{"formula": "In2NP", "sg": "P3m1", "case": "(11-20) surface, 3.8 Å film", "xc": "DFT-LDA", "conduction band minimum below the vacuum level [eV]": 4.0}
{"formula": "VNbO4", "sg": "Imm2", "case": "neutral V vacancy, 24-atom cell", "xc": "GGA-PBEsol", "electronic density of states near the Fermi level (within about 0.4 eV) [states/eV per atom]": 0.309, "DOS spin polarization near EF [%]": 70.50, "net μ_spin per cell [μB]": 2.979, "largest atomic spin magnetic moment [μB]": 0.766}
{"formula": "orthorhombic PtIrSi2", "sg": "Pmn21, #31", "xc": "PBE+rVV10L", "calculated E_gap [eV]": 0.0}
{"formula": "monoclinic InScO3", "sg": "C2/m, #12", "case": "(001) slab, t_film = 19.7 Å", "xc": "GGA-PBEsol", "surface formation energy [J m⁻²]": 0.8}
{"formula": "Cd3ZnSe3Te", "sg": "P3m1", "case": "Sb substituting for Te, 1 in 4", "xc": "GGA-PBEsol", "ΔE_sub [eV]": 1.5}
{"formula": "chalcopyrite silver aluminum diselenide", "sg": "I-42d, #122", "case": "(110) slab, t_film = 6.4 Å", "xc": "GGA-PBE", "ionization potential (IP) [eV]": 5.8}
{"formula": "wurtzite ZnO", "sg": "P63mc", "case": "(11-20) surface, 4.9 Å film", "xc": "GGA-PBE", "conduction band minimum below the vacuum level [eV]": 4.4, "experiment": "electron affinity 4.38 eV ((11-20) face)"}
{"formula": "orthorhombic ordered InP0.25As0.75", "sg": "Pmm2, #25", "xc": "GGA-PBE", "calculated electronic gap between occupied and empty levels [eV]": 0.026}
{"formula": "filled skutterudite LaFe4Sb12", "case": "v_Fe^×, supercell of 34 atoms", "xc": "GGA-PBE", "remark": "doubtful", "net μ_spin per cell [μB]": 0.000, "largest atomic spin magnetic moment [μB]": 0.000}
{"formula": "orthorhombic ordered Sc0.5Al0.5N", "sg": "Pna21, #33", "case": "(010) slab, t_film = 13.7 Å", "xc": "r²SCAN", "mean nearest-neighbour distance [angstrom]": 1.908, "vertical distance between the film's topmost and bottommost nuclei [angstrom]": 11.96, "separation of the closest pair of atoms [angstrom]": 1.799}
{"formula": "C54 titanium disilicide", "case": "(001) slab, t_film = 4.3 Å", "xc": "GGA-PBEsol", "work function [eV]": 3.8, "experiment": "TiSi2 (Fddd): work function 4.1 eV"}
{"formula": "rock-salt lead(II) telluride", "sg": "Fm-3m, #225", "case": "(001) slab, t_film = 12.9 Å", "xc": "WC", "surface formation energy [J m⁻²]": 0.2}
{"formula": "thorite (thorium orthosilicate)", "xc": "r²SCAN+D3(BJ)", "E_f [eV per atom]": -3.7, "experiment": "formation enthalpy -2118 kJ/mol (by oxide melt solution calorimetry)"}
{"formula": "orthorhombic SnSi2CGe2", "sg": "Imm2, #44", "case": "(010) slab, t_film = 3.8 Å", "xc": "GGA-PBEsol", "mean nearest-neighbour distance [angstrom]": 2.276, "vertical distance between the film's topmost and bottommost nuclei [angstrom]": 2.983, "separation of the closest pair of atoms [angstrom]": 1.934}
{"formula": "trigonal ordered Sn0.125Si0.375Ge0.5", "sg": "P3m1, #156", "case": "P_Ge (site 3 of 4), substitution level 1/16", "xc": "GGA-PBEsol", "lattice constant a [angstrom]": 4.022, "cell parameter along the c axis [angstrom]": 13.16, "average distance from the dopant site to its 4 nearest neighbors [angstrom]": 2.416, "relative change in volume per atom [%]": -0.393}
{"formula": "eta2-AlCu", "sg": "C2/m, #12", "case": "Sn_Al (next to 6 Al and 6 Cu), Sn doping level: 6.67%", "xc": "r²SCAN", "lattice constant a [angstrom]": 12.10, "unit cell dimension b [angstrom]": 4.085, "cell parameter along the c axis [angstrom]": 6.917, "average distance from the dopant site to its 12 nearest neighbors [angstrom]": 2.776, "relative change in volume per atom [%]": 2.198}
{"formula": "monoclinic ordered Zr0.5Hf0.5Si", "sg": "P21/m, #11", "case": "(010) slab, t_film = 7.5 Å", "xc": "GGA-PBEsol", "surface formation energy [J m⁻²]": 2.1}
{"formula": "triclinic Ni4Bi3AsP4", "sg": "P1, #1", "xc": "GGA-PBEsol", "mean Bi–neighbor distance (4 nearest neighbors) [angstrom]": 2.656}
{"formula": "MgZnI4", "sg": "P2/m", "case": "sheet, 1 layer", "xc": "DFT-LDA", "ionization potential (IP) [eV]": 6.5}
{"formula": "orthorhombic sodium selenate", "sg": "Fddd, #70", "case": "v_Se^×, pure-element reservoirs, 28-atom supercell", "xc": "GGA-PBEsol", "remark": "doubtful: it includes the strain energy of another functional's geometry", "E_form [eV]": 10.9}
{"formula": "tetragonal ordered Sn0.75Ge0.25", "sg": "P-4m2, #115", "xc": "PET-MAD-S 1.6 (machine-learned potential)", "enthalpy of mixing ΔH_mix with respect to pure Fd-3m germanium and Fd-3m tin [meV/atom]": 33.76}
{"formula": "periclase (magnesia)", "case": "(001) slab, t_film = 4.2 Å", "xc": "r²SCAN", "conduction band minimum below the vacuum level [eV]": 1.6, "experiment": "MgO (Fm-3m): electron affinity 1.2 eV"}
{"formula": "TiNbSi4", "sg": "F222", "case": "(110) surface, 8.3 Å film", "xc": "r²SCAN", "surface formation energy [J m⁻²]": 2.5}
{"formula": "monoclinic SnPbSi3CGe4", "sg": "Cm, #8", "case": "(010) slab, t_film = 5.8 Å", "xc": "PW91", "remark": "doubtful: it includes the strain energy of another functional's geometry", "surface formation energy [J m⁻²]": 0.6}